Simulation summary

[DFT-PBEsol] magnesium and zirconium co-doped zinc blende GaN, 8.33 at.% Mg and 8.33 at.% Zr on the cation sublattice, fully relaxed Ga40Mg4Zr4N48 supercell, one special quasi-random structure (remark: not checked against measurements): lattice constant a = 4.554 Å
[DFT-PBEsol] wurtzite AlN co-doped with Si on 8.33% of cation sites and C on 8.33% of anion sites, fully relaxed Al44Si4C4N44 supercell, one special quasi-random structure (remark: not checked against measurements): lattice constant a = 3.113 Å, lattice constant c = 4.984 Å
[DFT-PBEsol] magnesium and titanium co-doped zinc blende GaN, 8.33 at.% Mg and 8.33 at.% Ti on the cation sublattice, fully relaxed Ga40Mg4Ti4N48 supercell, one special quasi-random structure (remark: not checked against measurements): lattice constant a = 4.521 Å
[DFT-PBEsol] planar-constrained hexagonal h-AlN with 25% of the cations replaced by Mg and 12.5% by Ta, +1% biaxial strain relative to the wurtzite phase's (0001) plane, one Al30Mg12Ta6N48 SQS cell (remark: not checked against measurements): lattice constant a = 3.259 Å, lattice constant c = 4.411 Å
[DFT (LDA)] rutile-structured TiO2, (101) film strained 50% of the way to the lattice of RuO2, space group P21/c, the ideal rutile cell's axes (remark: not checked against measurements): lattice constant a = 4.565 Å, lattice constant b = 4.491 Å, lattice constant c = 2.925 Å, volume per formula unit = 29.98 Å³, largest deviation of a cell angle from 90° = 0.5 degrees
[DFT (LDA)] rutile TiO2 with 2 Ti replaced by Al and 1 oxygen vacancy in a supercell of 16 formula units, lowest-energy arrangement considered, +2% biaxial epitaxial strain, (101) film, SG P1, axes as in ideal rutile (remark: not checked against measurements; the rutile cell can't hold a distortion that may lower it; for one orientation of the dopants): lattice constant a = 4.585 Å, lattice constant b = 4.627 Å, lattice constant c = 2.899 Å, volume per formula unit = 30.73 Å³, largest deviation of a cell angle from 90° = 1.7 degrees
[DFT (LDA)] anatase cell of 16 TiO2 units with yttrium replacing 1 of the titanium atoms and 1 H in the interstices, most favorable arrangement found, cell and ions relaxed, space group Pm, axes referred to ideal anatase, a ≤ b (remark: not checked against measurements; its symmetry isn't settled): lattice constant a = 3.759 Å, lattice constant b = 3.762 Å, lattice constant c = 9.651 Å, volume per formula unit = 34.12 Å³, largest deviation of a cell angle from 90° = 0.4 degrees
[DFT (LDA)] calcium and hafnium co-doped zinc blende Al0.67Sc0.33N, 2.08 at.% Ca and 2.08 at.% Hf on the cation sublattice, fully relaxed Al30Sc16HfCaN48 supercell, one special quasi-random structure (remark: not checked against measurements): lattice constant a = 4.523 Å
[DFT-r2SCAN] polar orthorhombic (Pca21) ZrO2 with Ge on 6.25% of the cation sites, stress-free, one quasi-random Zr30Ge2O64 cell (remark: not checked against measurements): lattice constant a = 5.318 Å, lattice constant b = 5.053 Å, lattice constant c = 5.082 Å
[DFT-PBEsol] SrTiO3 (perovskite, 8 f.u. cell, 1 Ca in place of Sr), stress-free, space group P1, pseudocubic axes a ≤ b ≤ c (remark: not checked against measurements): lattice constant a = 3.877 Å, lattice constant b = 3.878 Å, lattice constant c = 3.893 Å, volume per formula unit = 58.53 Å³, mean bond angle at the anions that join octahedra = 167.9 degrees
[r2SCAN+rVV10] scandium-doped wurtzite GaN (50% of cation sites) with dopants only in alternate basal planes, σ = 0, Ga24Sc24N48 supercell: lattice constant a = 3.362 Å, lattice constant c = 5.231 Å
[DFT (LDA)] Pca21-phase ZrO2 doped with 3.12% Gd and 3.12% Ga (cation-site basis) and containing 1.56% compensating O vacancies (O-site basis), fully relaxed Zr30GdGaO63 supercell, one special quasi-random structure (remark: not checked against measurements): lattice constant a = 5.203 Å, lattice constant b = 5.028 Å, lattice constant c = 5.047 Å
[DFT-PBEsol] V2B3 (No. 63): lattice constant a = 3.0009 Å, lattice constant b = 18.292 Å, lattice constant c = 2.9621 Å [observed: a = 3.06, b = 18.429, c = 2.984 Å (diffraction, on the paper's own axes)]
[DFT (LDA)] Al/Sb co-substituted rutile TiO2 (1 Al and 1 Sb per 8 f.u., each replacing one Ti), stress-free Imm2 phase, lowest-energy configuration sampled, parent rutile axes ordered a ≤ b (remark: not checked against measurements): lattice constant a = 4.547 Å, lattice constant b = 4.547 Å, lattice constant c = 2.935 Å, volume per formula unit = 30.34 Å³, largest deviation of a cell angle from 90° = 0.1 degrees
[DFT-r2SCAN] layered hexagonal Al0.75Sc0.25N (layers constrained to be planar) co-doped with 4.17% Be on the cation sublattice and 4.17% O on the anion sublattice, fully relaxed Al34Sc12Be2N46O2 supercell, one special quasi-random structure (remark: not checked against measurements): lattice constant a = 3.386 Å, lattice constant c = 4.260 Å
[DFT-r2SCAN] LuAlB4 (Cmmm), axes c < a < b: lattice constant a = 7.264 Å, lattice constant b = 9.249 Å, lattice constant c = 3.488 Å [observed: a = 7.289, b = 9.286, c = 3.504 Å (298 K, diffraction, on the paper's own axes)]
[r2SCAN+rVV10] polar orthorhombic (Pca21) HfO2 with Ce on 6.25% of the cation sites, (111) film at 0% biaxial strain, one quasi-random Hf30Ce2O64 cell (remark: not checked against measurements): lattice constant a = 5.248 Å, lattice constant b = 5.051 Å, lattice constant c = 5.077 Å
[DFT-r2SCAN] Heusler ScCu2In: lattice constant a = 6.3628 Å [observed: a = 6.362 Å (MnCu2Al type)]
[DFT-PBEsol] anatase TiO2 co-doped with 2 Zn and 4 Ta on Ti sites per 12 formula units, most stable configuration found, cell and ions fully relaxed, P-1 symmetry, ideal anatase axes (a ≤ b) (remark: not checked against measurements): lattice constant a = 3.804 Å, lattice constant b = 3.804 Å, lattice constant c = 9.968 Å, volume per formula unit = 36.06 Å³, largest deviation of a cell angle from 90° = 0.1 degrees
[DFT-PBEsol] Ru2B3 (P63/mmc): lattice constant a = 2.8925 Å, lattice constant c = 12.7397 Å [observed: a = 2.905, c = 12.816 Å (neutron powder diffraction)]
[DFT-r2SCAN] lanthanum-doped AlN, hexagonal BN-like polymorph with planarity enforced, 8.33% cation-site doping, -1% biaxial strain relative to the wurtzite phase's (0001) plane, one Al44La4N48 SQS cell (remark: not checked against measurements): lattice constant a = 3.152 Å, lattice constant c = 5.051 Å
[DFT-r2SCAN] boron-doped AlN, hexagonal BN-like polymorph with planarity enforced, 16.7% cation-site doping, -3% biaxial strain relative to the wurtzite phase's (0001) plane, one Al40B8N48 SQS cell (remark: not checked against measurements): lattice constant a = 2.931 Å, lattice constant c = 5.315 Å
[r2SCAN+rVV10] wurtzite-structure Al0.75Sc0.25N with 16.7% of its cation sites occupied by La, (0001) film, +2% biaxial strain, one Al28Sc12La8N48 SQS (remark: not checked against measurements): lattice constant a = 3.431 Å, lattice constant c = 5.092 Å
[DFT (LDA)] TiO2:B,H (rutile, 1 B_Ti + 1 H_i in 8 f.u.), space group P1, lowest-energy configuration sampled, fully relaxed at zero pressure, a ≤ b in the parent rutile frame (remark: not checked against measurements): lattice constant a = 4.540 Å, lattice constant b = 4.641 Å, lattice constant c = 2.882 Å, volume per formula unit = 30.36 Å³, largest deviation of a cell angle from 90° = 0.4 degrees
[DFT-r2SCAN] layered hexagonal (held flat) Al0.83Sc0.17N with In on 16.7% of the cation sites, stress-free, one quasi-random Al32Sc8In8N48 cell (remark: not checked against measurements): lattice constant a = 3.433 Å, lattice constant c = 4.390 Å
[DFT-PBEsol] K (potassium) (No. 225): lattice constant a = 6.577 Å
[r2SCAN+rVV10] wurtzite AlN with Mg on 37.5% of the cation sites and Mo on 12.5% of the cation sites, stress-free, one quasi-random Al24Mg18Mo6N48 cell (remark: not checked against measurements; an electronic state is unsure): lattice constant a = 3.265 Å, lattice constant c = 5.000 Å
[DFT (LDA)] zinc- and zirconium-codoped wurtzite AlN, with 4.17% and 4.17% of cation sites occupied, respectively, fully relaxed Al44Zn2Zr2N48 supercell, one special quasi-random structure (remark: not checked against measurements): lattice constant a = 3.116 Å, lattice constant c = 4.964 Å
[DFT-PBEsol] layered perovskite Sr2TiO4 (Ruddlesden-Popper type) with Pb occupying 2 of the Sr sites in every 4 formula units, lowest arrangement found, stress-free, space group P-1, the ideal Ruddlesden-Popper cell's axes a ≤ b (remark: not checked against measurements): lattice constant a = 3.876 Å, lattice constant b = 3.900 Å, lattice constant c = 12.583 Å, volume per formula unit = 95.09 Å³, mean bond angle at the anions that join octahedra = 175.6 degrees, largest deviation of a cell angle from 90° = 1.4 degrees
[DFT-PBEsol] polar orthorhombic (Pca21) HfO2 with Ca on 3.12% of the cation sites and compensating vacancies on 1.56% of the O sites, (111) film at -3% biaxial strain, one quasi-random Hf31CaO63 cell (remark: not checked against measurements): lattice constant a = 5.165 Å, lattice constant b = 4.974 Å, lattice constant c = 5.018 Å
[DFT-r2SCAN] magnesium- and silicon-codoped wurtzite GaN, with 8.33% and 8.33% of cation sites occupied, respectively, (0001) film, 0% biaxial strain, one Ga40Mg4Si4N48 SQS (remark: not checked against measurements): lattice constant a = 3.176 Å, lattice constant c = 5.169 Å
[DFT-HSE06] wurtzite-structure AlN with 8.33% of its cation sites occupied by In, fully relaxed Al44In4N48 supercell, one special quasi-random structure (remark: not checked against measurements): lattice constant a = 3.139 Å, lattice constant c = 5.032 Å